First-principles data

1. Ni3CuGe6 in I4/mmm: DFT-r2SCAN volume per atom 14.7 Å³ per atom
2. VCrO<sub>4</sub> in C2/m, monoclinic: r2SCAN+U, with HSE06's ε∞ static dielectric constant κ 46.2
3. Mo<sub>2</sub>V<sub>2</sub>O<sub>11</sub>(001) surface in C2/m, monoclinic: r2SCAN+U surface energy 0.15 J/m^2
4. AlInZnO<sub>4</sub> in Cmcm, orthorhombic: G0W0 with spin-orbit coupling calculated VBM–CBM gap 4.04 eV
5. Ga<sub>3</sub>ZnCa<sub>4</sub> in Pmm2, orthorhombic: DFT-r2SCAN density 3.50 g/cc, energy above the lowest-energy combination of other phases 18 meV atom⁻¹, crystal binding energy relative to isolated atoms 2.75 eV per atom, DOS(E<sub>F</sub>) 0.50 per eV per atom
6. argutite (GeO<sub>2</sub>), temperature: 300, bands: hse06, carriers: electrons, doping: 19: phonons at Γ and the response to a field (r2SCAN) ε<sub>static</sub> as supplied to AMSET 12.9, effective POP energy 83 meV
7. K2Na5F in P-3m1: DFT-r2SCAN energy above the lowest-energy combination of other phases 52 meV atom⁻¹, DOS(E<sub>F</sub>) 0.40 per eV per atom
8. AlZrTe in P4/nmm: r2SCAN+rVV10 density 6.12 g/cc, energy above the lowest-energy combination of other phases 137 meV atom⁻¹, crystal binding energy relative to isolated atoms 4.76 eV per atom, DOS(E<sub>F</sub>) 0.44 per eV per atom
9. GeOsS in P2<sub>1</sub>2<sub>1</sub>2<sub>1</sub>, orthorhombic: r2SCAN+rVV10 volume per atom 16.0 Å³ per atom
10. V<sub>2</sub>CaO<sub>5</sub> in Pmmn, orthorhombic, temperature: 300: Boltzmann equation in PET-OMat, on a structure that the potential relaxed and DFT didn't average κ<sub>L</sub> at 300 K (MLIP, BTE) 3.90 W/(m K), lattice thermal conductivity along the most conductive direction at 300 K from the Boltzmann transport equation with a machine-learned potential 4.97 W/(m K), phonon thermal conductivity κ<sub>ph</sub> in the direction where it is lowest, from the Boltzmann equation with an ML potential at 300 K 2.64 W/(m K), lattice thermal conductivity anisotropy ratio κ<sub>max</sub>/κ<sub>min</sub> at 300 K (BTE, machine-learned potential) 1.88, isotopically pure mean κ<sub>L</sub> at 300 K (MLIP, BTE) 3.91 W/(m K), average phonon broadening relative to mode frequency at 300 K from the BTE with a machine-learning force field 2.37 %
11. Al<sub>3</sub>Ni<sub>2</sub>Tb in P6/mmm, hexagonal: DFT-r2SCAN (remark: 4f moments left out) magnetic moment per atom 0.00 μB per atom
12. pilsenite (Bi<sub>4</sub>Te<sub>3</sub>): rev-vdW-DF2 volume per atom 34.8 Å³ per atom; vs experimental value: volume = 34.22 Å³/atom (diffraction)
13. Ti<sub>2</sub>Hf<sub>2</sub>N<sub>3</sub> in C2/m, monoclinic: DFT-r2SCAN magnetic moment per atom 0.00 μB per atom
14. cubic Y<sub>2</sub>O<sub>3</sub>: DFT-HSE06 E<sub>form</sub> -3.72 eV per atom; vs experimental value: formation enthalpy = -1905.3 kJ/mol (298 K)
15. Cu<sub>5</sub>Rb<sub>3</sub>Se<sub>5</sub>(100) surface in Imm2, orthorhombic: r2SCAN+rVV10 E<sub>vac</sub> − E<sub>F</sub> 4.07 eV
16. Bi<sub>2</sub>Rh<sub>2</sub>Sr in P2<sub>1</sub>/m, monoclinic: DFT-r2SCAN density 9.77 g/cc, energy above the lowest-energy combination of other phases 11 meV atom⁻¹, crystal binding energy relative to isolated atoms 3.92 eV per atom, DOS(E<sub>F</sub>) 0.58 per eV per atom
17. Zr2AsP in P63/mmc: DFT-r2SCAN volume per atom 19.5 Å³ per atom
18. PbSr<sub>3</sub>SeS<sub>3</sub> in P4/nmm, tetragonal: r2SCAN+rVV10 magnetic moment per atom 0.00 μB per atom
19. Cd<sub>2</sub>CaP<sub>2</sub> in P-3m1, trigonal: DFT-r2SCAN volume per atom 22.4 Å³ per atom; vs experimental value: volume = 22.28 Å³/atom (diffraction)
20. Ga<sub>4</sub>Na<sub>3</sub>CsSb<sub>16</sub> in Pm, monoclinic: r2SCAN+rVV10 density 5.32 g/cc, energy above the lowest-energy combination of other phases 12 meV atom⁻¹, crystal binding energy relative to isolated atoms 2.78 eV per atom
21. CuSrBSe<sub>3</sub> in P6<sub>3</sub>/m, hexagonal: DFT-HSE06 (remark: without LO-TO splitting) top zone-centre optical mode 744 cm⁻¹
22. CsHgScSe3 in Cmcm, gap: HSE06, wavelength: 589, thickness: 500: r2SCAN with independent particles and HSE06's gap, at 589 nm refractive index n at 589 nm (below the direct band gap) 2.83, birefringence at 589 nm (if below the direct band gap) 0.501
23. AgNi2PdO4 in C2/m: DFT-r2SCAN density 7.49 g/cc, energy above the lowest-energy combination of other phases 15 meV atom⁻¹, crystal binding energy relative to isolated atoms 4.29 eV per atom, DOS(E<sub>F</sub>) 0.31 per eV per atom
24. Cs<sub>2</sub>SiO<sub>2</sub>F<sub>2</sub> in Pnma, orthorhombic: DFT-r2SCAN volume per atom 21.3 Å³ per atom
25. stannite SnCdCu<sub>2</sub>S<sub>4</sub> in I-42m, tetragonal: DFT-HSE06 min[E<sub>CB2</sub>(k) − E<sub>CB1</sub>(k)] for k near the CBM (HSE06, up to 5 eV) 1.85 eV, HSE06 limited electron DOS mass 0.16 m_0
26. Sn<sub>2</sub>CuIrRhZr<sub>2</sub>Li in R3m, rhombohedral: r2SCAN+rVV10 shear modulus of elasticity 50 GPa, tensile modulus 135 GPa
27. PdBe<sub>3</sub>Te<sub>4</sub> in P4<sub>2</sub>/mmc, tetragonal, temperature: 300: r2SCAN+rVV10 κ<sub>L</sub> along c at 300 K (r2SCAN-BTE) 7.32 W/(m K)
28. Ti<sub>8</sub>CN<sub>6</sub> in Fm-3m, cubic: r2SCAN with the coupling to phonons electronic specific heat coefficient γ calculated with r2SCAN 23.03 mJ/(mol K²)
29. Co<sub>2</sub>WTiLiAs<sub>3</sub> in P3m1, trigonal: DFT-r2SCAN density 7.44 g/cc, energy above the lowest-energy combination of other phases 53 meV atom⁻¹, crystal binding energy relative to isolated atoms 4.53 eV per atom
30. BaMn2OTe2 in Imm2: r2SCAN+rVV10 largest site-resolved magnetic moment 3.68 μ_B, magnetic polarization J 0.00 T, energetic preference for ferromagnetism over the lowest-lying alternative ordering -126 meV per magnetic atom
31. MoWSrO<sub>7</sub> in P2<sub>1</sub>/c, monoclinic, temperature: 300: DFT-r2SCAN κ<sub>L</sub> along c at 300 K (r2SCAN-BTE) 0.81 W/(m K)
32. Ta<sub>2</sub>BN in Cmcm, orthorhombic: DFT-r2SCAN shear modulus of elasticity 197 GPa, tensile modulus 492 GPa